Calculated properties

Task: estimate the r2SCAN+rVV10 result for Sb2Sn4Te (space group No. 166).
Answer: bulk modulus B 47 GPa

Task: estimate the r2SCAN+rVV10 result for GaMn4Se8 (space group No. 216).
Answer: bulk modulus B 54 GPa

Task: estimate the r2SCAN+rVV10 result for ThMo6Se8 (space group R-3).
Answer: bulk modulus B 95 GPa

Task: estimate the r2SCAN result for SSc2Zn (space group No. 63).
Answer: bulk modulus B 92 GPa

Q: What does r2SCAN give for Cl4CuLi3 (space group No. 31)?
A: The bulk modulus B is 31 GPa.

Task: estimate the r2SCAN+rVV10 result for Y3SbSe3 (space group I4132).
Answer: bulk modulus B 52 GPa

Q: What does r2SCAN+U give for O15SrV6 (space group No. 1)?
A: The bulk modulus B is 93 GPa.

Task: estimate the r2SCAN result for Fe3GaSi2 (space group No. 191).
Answer: bulk modulus B 150 GPa

Task: estimate the r2SCAN result for MoO6RhY (space group No. 14).
Answer: bulk modulus B 178 GPa

Q: What does r2SCAN give for Sc6Pd16Si7 (space group Fm-3m)?
A: The bulk modulus B is 136 GPa.

Q: What does r2SCAN give for InO6ScTe (space group No. 150)?
A: The bulk modulus B is 166 GPa.

Q: What does r2SCAN give for dimagnesium silicate (space group No. 36)?
A: The bulk modulus B is 190 GPa.
In the lab, Mg2SiO4 (olivine, Pnma) shows a bulk modulus of 128 GPa (ambient-pressure elasticity measurements).

Task: estimate the r2SCAN+rVV10 result for AlAs3Ga2Ge3O18 (space group No. 150).
Answer: bulk modulus B 255 GPa

Task: estimate the r2SCAN result for Ba3Nb2O7 (space group No. 139).
Answer: bulk modulus B 142 GPa

Task: estimate the r2SCAN+U result for BaMn3O14P4 (space group No. 14).
Answer: bulk modulus B 85 GPa

Q: What does r2SCAN give for La2Pb5Sn3 (space group P4/mmm)?
A: The bulk modulus B is 50 GPa.

Task: estimate the r2SCAN+rVV10 result for Cs2F2GdH4Na (space group No. 44).
Answer: bulk modulus B 24 GPa

Task: estimate the r2SCAN+U+rVV10 result for red copper oxide (space group No. 57).
Answer: bulk modulus B 65 GPa
When Cu2O (Pn-3m) is measured, the bulk modulus is 105 GPa.

Q: What does r2SCAN give for O5Ru2 (space group No. 136)?
A: The bulk modulus B is 52 GPa.

Task: estimate the r2SCAN result for Os4ZnAl6Si (space group C2).
Answer: bulk modulus B 210 GPa

Task: estimate the r2SCAN result for Ge3O8SiSr12 (space group No. 197).
Answer: bulk modulus B 57 GPa

Task: estimate the r2SCAN result for AlGeNb3Si2Zr2 (space group No. 62).
Answer: bulk modulus B 165 GPa

Q: What does r2SCAN give for C5TiZr4 (space group No. 166)?
A: The bulk modulus B is 234 GPa.

Q: What does r2SCAN give for O12Ru3Sr2 (space group No. 88)?
A: The bulk modulus B is 36 GPa.